First-principles data

vanadium pentoxide in C2/c (on the lattice of Nb2O5) was studied in LAK, where its calculated E_gap equals 2.5 eV. Measurements on unstrained V2O5 (orthorhombic layered (Pmmn)) find an optical gap of 2.38 eV (optical reflectance). MgZn3O4 in I-42m (-1.5% biaxial strain in the (100) plane) was studied in DFT (PBE) (remark: without LO-TO splitting), where its top zone-centre optical mode equals 522 cm⁻¹. Within PW91, Heusler FeCo2Ge in Fm-3m is found to have a magnetic moment per atom of 1.4 μB per atom. Experimentally, FeCo2Ge (Fm-3m) has a saturation moment per atom of 1.427 μB (polycrystal, 1.8 K, VSM). Within DFT (PBE), Co4GeSi3 in R3 (-1.5% biaxial strain in the (0001) plane) is found to have a V/N of 11 Å^3/atom. Within r2SCAN+rVV10, WC-type niobium nitride (remark: doubtful: it includes the strain energy of another functional's geometry) is found to have an energy relative to the rock-salt phase of -228.7 meV per atom. Within r2SCAN+D3(BJ), TaNbC2 in R-3m (-3% biaxial strain in the (0001) plane) is found to have a V/N of 11 Å^3/atom. A 2D sheet of CdZnCl4 was studied in DFT (PBE), where its E_vac − E_CBM equals 3.9 eV. Within DFT (PBE), Li2MgSb2O7 in I4/mmm is found to have a crystal density of 4.604 g/cm^3, a mean distance to the closest neighbouring atom of 2.036 Å, an a-axis lattice constant of 3.925 Å, a cell length c of 18.43 Å and an average of the 6 shortest interatomic distances from the Sb site of 1.982 Å. Within DFT (PBE), cobalt aluminide in P6_3/mmc (spins alternating (11-20) planes) is found to have a calculated E_gap of 0.0 eV. Measurements on CoAl (Pm-3m) find a band gap of 0 eV (metallic, no gap). Within r2SCAN meta-GGA, MgSnAs2 in I-42d (on the lattice of MgGeAs2) is found to have a Voigt–Reuss–Hill shear modulus of 21.41 GPa, a polycrystalline Young's modulus (Hill) of 59.24 GPa, a stiffness matrix element C11 of 109.0 GPa, a stiffness matrix element C12 of 73.96 GPa and a stiffness matrix element C13 of 78.36 GPa. In3NAsSb in P3m1 (-0.8% biaxial strain in the (0001) plane) was studied in PET-MAD-S 1.6 (machine-learned potential), where its V/N equals 25 Å^3/atom. Within DFT (PBEsol), CoCu in P-6m2 is found to have a V/N of 11 Å^3/atom. Within rev-vdW-DF2, hexagonal GST-147 in P-3m1 (remark: without LO-TO splitting) is found to have a top zone-centre optical mode of 163 cm⁻¹. CaAl2Si2 in P4mm was studied in PET-OMat-S (machine-learned potential) (remark: without LO-TO splitting), where its top zone-centre optical mode equals 383 cm⁻¹. perovskite SrVO3 was studied in WC, where its mean density of states in a window of roughly ±0.2 eV centred on E_F equals 0.311 states/eV per atom and its maximum spin magnetic moment on a single atom equals 0.000 μB. Within DFT (PBEsol), Sr3HfTiO7 in I4mm (+2.4% biaxial strain in the (001) plane) is found to have a V/N of 14 Å^3/atom. HfZrGe2O8 in Pmmm was studied in r2SCAN meta-GGA, where its formation energy per atom equals -2.6 eV per atom. Ca2Sc2CAs2 in P-6m2 was studied in r2SCAN meta-GGA, where its lowest optical phonon frequency at Γ (imaginary shown as negative) equals 76.41 cm⁻¹. Within SevenNet-l3i5 (machine-learned potential), NiCo2Si6 in Immm is found to have a V/N of 13 Å^3/atom. Within HSEsol, perovskite rubidium manganese fluoride (on the lattice of KMnF3) is found to have a maximum spin magnetic moment on a single atom of 4.594 μB. Si2CO6 in C2 (-2.4% uniaxial strain along [010]) was studied in HSE06@PBE, where its calculated direct band gap equals 8.738 eV. Within DFT (PBE), Fe3CoPt3Ni5 in Pmmm (+2.25% shear strain between [001] and [100]) is found to have a magnetic moment per atom of 1.2 μB per atom. Within PBEsol+D3(BJ), AgPb2Sn2 in Ccc2 (remark: doubtful: it includes the strain energy of another functional's geometry) is found to have a formation energy per atom of 0.0 eV per atom. A 2D sheet of MoReSe4 (+2.25% uniaxial strain along a shortest lattice vector, other dimensions held) was studied in rev-vdW-DF2, where its mean density of states in a window of roughly ±0.2 eV centred on E_F equals 0.538 states/eV per atom, its total energy per atom referenced to zero strain equals 4.446 meV per atom and its 2D uniaxial stress σ (positive in tension) equals 1.796 N/m. CrMo3N2 in C2/m was studied in PET-OMat-S (machine-learned potential), where its formation energy per atom equals -0.3 eV per atom. low quartz (silica) (+3% uniaxial strain along [1-100], other dimensions held) was studied in DFT (PBE), where its lowest optical phonon frequency at Γ (imaginary shown as negative) equals 99.54 cm⁻¹. Within DFT (PBEsol), MnVAsSb in P3m1 is found to have a formation energy per atom of -0.1 eV per atom. SnHgSeTe in Pm was studied in rVV10, where its crystal density equals 7.433 g/cm^3, its mean distance to the closest neighbouring atom equals 2.947 Å, its a-axis lattice constant equals 4.339 Å, its lattice parameter b equals 4.322 Å, its cell length c equals 12.53 Å and its β (conventional cell) equals 90.09 degrees. Within optB88-vdW, WReS2Se2 in P-6m2 (+2.25% biaxial strain in the (0001) plane, other dimensions held) is found to have a calculated E_gap of 0.0 eV. LiIrGa2 in Fm-3m (+1.5% biaxial strain in the (001) plane) was studied in r2SCAN meta-GGA, where its mean density of states in a window of roughly ±0.2 eV centred on E_F equals 0.358 states/eV per atom, its average band velocity magnitude at E_F equals 8.618 10⁵ m/s, its total energy per atom referenced to zero strain equals 0.773 meV per atom and its ⟨σ_∥⟩ (tension positive) equals 0.884 GPa. Within r2SCAN+rVV10, Mo4SSe7 in P3m1 is found to have a calculated E_gap of 0.7 eV. Within PBE+U, Cu3Mn2VO6 in Cm is found to have a V/N of 12 Å^3/atom.